[r2SCAN] AgSc4Zr (P4/mmm), constrained to the MgSc4Zr lattice: electrical resistivity at 300 K = 98.6 μΩ·cm
[TPSS] CaScGe2 (Amm2): electronic DOS in a window of about ±0.2 eV centered on the Fermi energy = 0.599 states/eV per atom, ⟨v_F⟩ = 3.706 10⁵ m/s
[TPSS] BeGeSb2 (I-42d): atomic volume = 25.8 Å3/atom
[LDA] Pb2CdO2ICl (Cm): atomic volume = 22.3 Å3/atom
[PBEsol] Ca2MgO3 (Immm), at a pressure of 4.5 GPa: atomic volume = 11.8 Å3/atom
[PBEsol+SOC] B2 LuZn (Pm-3m): atomic volume = 20.1 Å3/atom; vs experiment: volume 21.27 Å³/atom (diffraction)
[HSE06] ordered K0.5Na0.5TlCl2 (P2/m), constrained to the KNaTl2Br4 lattice: computed electronic band gap = 4.49 eV
[r2SCAN] SrAg5 (P6/mmm): electronic DOS in a window of about ±0.2 eV centered on the Fermi energy = 0.365 states/eV per atom
[HSE06] AgIn2BiI6 (R3): computed lowest direct bandgap = 2.148 eV
[r2SCAN] AlB4N5 (Imm2), -1% biaxial strain parallel to (001): lattice constant a = 2.631 Å, lattice constant b = 13.27 Å, c lattice constant = 3.794 Å, mass per unit volume = 3.518 g/cm³, average nearest-neighbor distance = 1.586 Å, distance from boron to the closest atom in its first coordination shell = 1.542 Å
[PBEsol] Y2HfGa5 (I4mm) (remark: without LO-TO splitting): highest Γ-point phonon frequency = 241 cm-1
[HSE06] CaP3 (calcium triphosphide) (C2/m) (remark: without LO-TO splitting): highest Γ-point phonon frequency = 477 cm-1
[LDA] Ni4PdPt3 (I4/mmm): electronic DOS in a window of about ±0.2 eV centered on the Fermi energy = 1.828 states/eV per atom, spin polarization around the Fermi energy = -37.25 %, largest atomic spin magnetic moment = 0.588 μ_B
[r2SCAN] L10 PtPd: electrical resistivity at 300 K = 9.6 μΩ·cm
[revTPSS] ScRhPt2 (P4/mmm), -2% [100] uniaxial strain: atomic volume = 15.1 Å3/atom
[PET-MAD-S 1.6 (machine-learned potential)] ordered Cd0.5Hg0.5Te (R3m): atomic volume = 35.4 Å3/atom
[r2SCAN] MnSi2 (P4/mmm): lattice constant a = 2.740 Å, c lattice constant = 5.115 Å, mass per unit volume = 4.805 g/cm³, average nearest-neighbor distance = 2.363 Å; vs experiment: MnSi2 (tetragonal): density 5.24 g/cm³
[LDA] CaTlInBr4 (Cm) (remark: doubtful: it includes the strain energy of another functional's geometry): enthalpy of formation = -1.47 eV/atom
[PBEsol] Zn7Se4S2Te (Cm), sheared by +3.6% between the [001] and [010] axes: elastic strain energy = 3.602 meV atom⁻¹, shear stress = 1.449 GPa
[PBEsol] Li3NbO4 (trilithium niobate) (I4/mmm), at a pressure of 3 GPa: softest optical mode frequency at q = 0 (negative if unstable) = -68.84 cm-1
[PET-MAD-S 1.6 (machine-learned potential)] Ru2Rh4In5Ga (I4mm), +1% uniaxial strain along [110] (remark: without LO-TO splitting): highest Γ-point phonon frequency = 229 cm-1
[MACE-MPA-0+D3(BJ) (machine-learned potential)] CdIn2SiO6 (R3): atomic volume = 11.6 Å3/atom
[PBEsol] MgNaAgSnS4 (I-4): atomic volume = 24.4 Å3/atom
[SevenNet-l3i5 (machine-learned potential)] MnCo3 (R-3m): atomic volume = 10.3 Å3/atom
[SCAN] FeRh2In (P4/mmm): electronic DOS in a window of about ±0.2 eV centered on the Fermi energy = 0.564 states/eV per atom, ⟨v_F⟩ = 3.454 10⁵ m/s, spin polarization around the Fermi energy = -41.77 %, largest atomic spin magnetic moment = 3.402 μ_B
[PBEsol] In3Al2P3As2 (Imm2), -1% biaxial strain in the (001) plane (remark: without LO-TO splitting): highest Γ-point phonon frequency = 415 cm-1
[r2SCAN+SOC] Sr3CaRuN4 (P1) (remark: doubtful: it includes the strain energy of another functional's geometry): enthalpy of formation = -0.62 eV/atom
[PBEsol] SiSe2 (silicon(IV) selenide) (P6_322): computed electronic band gap = 0.15 eV; vs experiment: SiSe2 (phase not stated): band gap 2.4 eV
[LDA] ordered Hf0.5Zr0.5Co2 (F-43m): electronic DOS in a window of about ±0.2 eV centered on the Fermi energy = 1.303 states/eV per atom
[BEEF-vdW] BeMg3S4 (P-43m): atomic volume = 20.7 Å3/atom
[evGW0@r2SCAN] ordered Sr2SeBr0.5Cl1.5 (Cm): computed lowest direct bandgap = 5.651 eV
[SevenNet-l3i5+D3(BJ) (machine-learned potential)] BaGeAs2O8 (C2/m), -1% biaxial strain parallel to (001): elastic strain energy = 1.492 meV atom⁻¹, half-trace of the in-plane stress tensor (compression negative) = -1.708 GPa